Calculated properties

At the PBEsol level, TiNiSi2 (P4/mmm) (-1% biaxial strain in the (001) plane) shows a volume of 12.3 Å^3/atom.
At the PBE+D3(BJ) level, Mo2SSe3 (P3m1) shows a volume of 19.1 Å^3/atom.
At the r2SCAN level, AuAg₂CuIn₁₂ (Pmm2) (biaxial ε∥ = +0.8%, (100) plane) shows a volume of 24.7 Å^3/atom.
According to r2SCAN, Ca₃SnSe₄ (Pmmm) has a volume of 26.7 Å^3/atom.
At the PBEsol level, InGa₂Sb₃ (P3m1) shows a volume of 30.5 Å^3/atom.
At the PBEsol level, TaNbO5 (P21/m) shows a volume of 13.8 Å^3/atom.
Experiment gives unstrained Na2Ge2Se5 (Cmcm) a volume of 27.66 Å³/atom (diffraction). At the MACE-MPA-0 (machine-learned potential) level, Na2Ge2Se5 (Cmcm) (-2.4% uniaxial strain along [010]) shows a volume of 28.6 Å^3/atom.
According to MACE-MPA-0 (machine-learned potential), HfZrC₂ (R3m) has a volume of 16.1 Å^3/atom.
When unstrained MnNi (P4/mmm) is measured, the volume is 11.89 Å³/atom (diffraction). At the PET-OMat-S (machine-learned potential) level, MnNi (Amm2) (+2% uniaxial strain along [010]) shows a volume of 10.9 Å^3/atom.
At the PBE level, C₃Si₅ (R3m) shows a volume of 12.4 Å^3/atom.
At the PBEsol level, HfZr₄N₅ (I4/m) (-1% axial strain in the [001] direction) shows a volume of 11.6 Å^3/atom.
At the SevenNet-0 (machine-learned potential) level, double perovskite Ba₂ZnMoO₆ shows a volume of 13.9 Å^3/atom.
Experimentally, unstrained Sr2ZnN2 (I4/mmm) has a volume of 19.24 Å³/atom (diffraction). According to LDA, Sr₂ZnN₂ (I4/mmm) (biaxial ε∥ = +2%, (100) plane) has a volume of 18.4 Å^3/atom.
At the PBE level, Li₂CoGeO₄ (P2/m) (-1% axial strain in the [010] direction) shows a volume of 9.2 Å^3/atom.
According to MACE-MPA-0 (machine-learned potential), Nb₂Si₃C₅ (R3m) has a volume of 11.9 Å^3/atom.
Experimentally, VO2 (P42/mnm) at ambient pressure has a volume of 9.77 Å³/atom (diffraction). At the PET-OMAD-S (machine-learned potential) level, rutile VO₂ (P = 5 GPa) shows a volume of 9.3 Å^3/atom.